Simulation summary

With G0W0 with the Wannier-Mott model (from r2SCAN), we obtain for Al2InN3 (space group P63mc, no. 186) (remark: with the binding by the Wannier-Mott model) a calculated G0W0+BSE optical gap of 2.69 eV.
With G0W0 with the Bethe-Salpeter equation (from r2SCAN), we obtain for Tm(SeO3)F (space group P21/c) (remark: estimated for the indirect exciton, with the direct one at 5.87 eV; 4f levels left out) a calculated G0W0+BSE optical gap of 5.71 eV.
Calculations on chalcopyrite CuBS2 with G0W0 with the Wannier-Mott model (from r2SCAN) (remark: with the binding by the Wannier-Mott model) yield a calculated G0W0+BSE optical gap of 2.50 eV and a lowest direct excitonic transition energy from G₀W₀ and the Bethe–Salpeter equation of 2.50 eV. In the lab, CuBS2 (I-42d) shows a band gap of 3.61 eV (powder, UV-Vis diffuse reflectance).
Calculations on Ti3Ca2O8 (space group C2/m, no. 12) with G0W0 with the Bethe-Salpeter equation (from r2SCAN) (remark: estimated for the indirect exciton, with the direct one at 4.27 eV) yield a calculated G0W0+BSE optical gap of 4.09 eV.
With G0W0 with the Bethe-Salpeter equation (from r2SCAN), we obtain for thallium(I) arsenate (space group P63, no. 173) (remark: estimated for the indirect exciton, with the direct one at 4.10 eV) a calculated G0W0+BSE optical gap of 3.89 eV.
Calculations on alpha-germanium nitride with G0W0 with the Wannier-Mott model (from r2SCAN) (remark: with the binding by the Wannier-Mott model) yield a calculated G0W0+BSE optical gap of 3.96 eV and a lowest direct excitonic transition energy from G₀W₀ and the Bethe–Salpeter equation of 4.01 eV.
Calculations on CdLi2GeS4 (space group Pmn21, no. 31) with G0W0 with the Wannier-Mott model (from r2SCAN) (remark: with the binding by the Wannier-Mott model) yield a calculated G0W0+BSE optical gap of 3.99 eV and a lowest direct excitonic transition energy from G₀W₀ and the Bethe–Salpeter equation of 3.99 eV. In the lab, it shows a band gap of 3.1 eV (powder, diffuse reflectance).
Calculations on Zn2GeSe4 (space group I-42m, no. 121) with G0W0 with the Wannier-Mott model (from r2SCAN) (remark: with the binding by the Wannier-Mott model) yield a calculated G0W0+BSE optical gap of 2.84 eV and a lowest direct excitonic transition energy from G₀W₀ and the Bethe–Salpeter equation of 2.84 eV.
Calculations on lithium sulfate (space group P21/c, no. 14) with G0W0 with the Bethe-Salpeter equation (from r2SCAN) yield a calculated G0W0+BSE optical gap of 8.50 eV, a lowest direct excitonic transition energy from G₀W₀ and the Bethe–Salpeter equation of 8.50 eV and a binding energy E_b of the lowest singlet exciton (G₀W₀ bands) of 1.40 eV.
With G0W0 with the Bethe-Salpeter equation (from r2SCAN), we obtain for ZnCa2O3 (space group Cmc21, no. 36) (remark: estimated for the indirect exciton, with the direct one at 4.37 eV) a calculated G0W0+BSE optical gap of 4.23 eV.
Calculations on mullite-type Al4Bi2O9 with G0W0 with the Bethe-Salpeter equation (from r2SCAN) yield a calculated G0W0+BSE optical gap of 4.40 eV, a lowest direct excitonic transition energy from G₀W₀ and the Bethe–Salpeter equation of 4.40 eV and a binding energy E_b of the lowest singlet exciton (G₀W₀ bands) of 0.409 eV.
Calculations on K3ThF7 (space group Cm) with G0W0 with the Bethe-Salpeter equation (from r2SCAN) yield a calculated G0W0+BSE optical gap of 8.97 eV, a lowest direct excitonic transition energy from G₀W₀ and the Bethe–Salpeter equation of 9.04 eV and a calculated exciton binding energy E_b accounted for in the optical band gap of 1.54 eV.
With G0W0 with the Bethe-Salpeter equation (from r2SCAN), we obtain for TaKOBr4 (space group C2, no. 5) a calculated G0W0+BSE optical gap of 3.21 eV, a lowest direct excitonic transition energy from G₀W₀ and the Bethe–Salpeter equation of 3.22 eV and a calculated exciton binding energy E_b accounted for in the optical band gap of 1.15 eV.
With G0W0 with the Wannier-Mott model (from r2SCAN), we obtain for MgCd3S4 (space group P-43m) (remark: with the binding by the Wannier-Mott model) a calculated G0W0+BSE optical gap of 2.99 eV and a lowest direct excitonic transition energy from G₀W₀ and the Bethe–Salpeter equation of 2.99 eV.
Calculations on GaInN2 (space group I-42d, no. 122) with G0W0 with the Wannier-Mott model (from r2SCAN) (remark: with the binding by the Wannier-Mott model) yield a calculated G0W0+BSE optical gap of 1.47 eV and a lowest direct excitonic transition energy from G₀W₀ and the Bethe–Salpeter equation of 1.47 eV. Experimentally, In0.5Ga0.5N (alloy, wurtzite, P63mc) has a band gap of 1.75 eV (film, 295 K, optical absorption).
With G0W0 with the Bethe-Salpeter equation (from r2SCAN), we obtain for Ti2Tl2O7 (space group C2/m, no. 12) a calculated G0W0+BSE optical gap of 2.96 eV, a lowest direct excitonic transition energy from G₀W₀ and the Bethe–Salpeter equation of 3.03 eV and a calculated exciton binding energy E_b accounted for in the optical band gap of 0.26 eV.
With G0W0 with the Bethe-Salpeter equation (from r2SCAN), we obtain for Ag9K3Sb4S12 (space group I-4, no. 82) (remark: estimated for the indirect exciton, with the direct one at 2.60 eV) a calculated G0W0+BSE optical gap of 2.51 eV.
With G0W0 with the Wannier-Mott model (from r2SCAN), we obtain for Tl3GeTe3 (space group P-1, no. 2) (remark: with the binding by the Wannier-Mott model) a calculated G0W0+BSE optical gap of 1.38 eV.
With G0W0 with the Bethe-Salpeter equation (from r2SCAN), we obtain for K3BiO4 (space group P-1) a calculated G0W0+BSE optical gap of 2.43 eV, a lowest direct excitonic transition energy from G₀W₀ and the Bethe–Salpeter equation of 2.46 eV and a calculated exciton binding energy E_b accounted for in the optical band gap of 1.30 eV.
Calculations on NbCsSBr4 (space group C2, no. 5) with G0W0 with the Bethe-Salpeter equation (from r2SCAN) (remark: estimated for the indirect exciton, with the direct one at 2.36 eV) yield a calculated G0W0+BSE optical gap of 2.29 eV.
Calculations on NaGaSi2O6 (space group C2/c) with G0W0 with the Bethe-Salpeter equation (from r2SCAN) yield a calculated G0W0+BSE optical gap of 7.31 eV, a lowest direct excitonic transition energy from G₀W₀ and the Bethe–Salpeter equation of 7.40 eV and a calculated exciton binding energy E_b accounted for in the optical band gap of 0.63 eV.
Calculations on InVO8Se2 (space group Pm, no. 6) with G0W0 with the Bethe-Salpeter equation (from r2SCAN) yield a calculated G0W0+BSE optical gap of 2.47 eV, a lowest direct excitonic transition energy from G₀W₀ and the Bethe–Salpeter equation of 2.47 eV and a calculated exciton binding energy E_b accounted for in the optical band gap of 1.22 eV.
Calculations on LiZnP (space group F-43m) with G0W0 with the Wannier-Mott model (from r2SCAN) (remark: estimated for the indirect exciton, with the direct one at 2.71 eV, and with the binding by the Wannier-Mott model) yield a calculated G0W0+BSE optical gap of 2.04 eV. In the lab, it shows a band gap of 2.04 eV (optical measurement at room temperature).
Calculations on ilmenite-type zinc metatitanate with G0W0 with the Bethe-Salpeter equation (from r2SCAN) yield a calculated G0W0+BSE optical gap of 4.61 eV, a lowest direct excitonic transition energy from G₀W₀ and the Bethe–Salpeter equation of 4.63 eV and a calculated exciton binding energy E_b accounted for in the optical band gap of 0.51 eV. Experimentally, it has a band gap of 3.1 eV.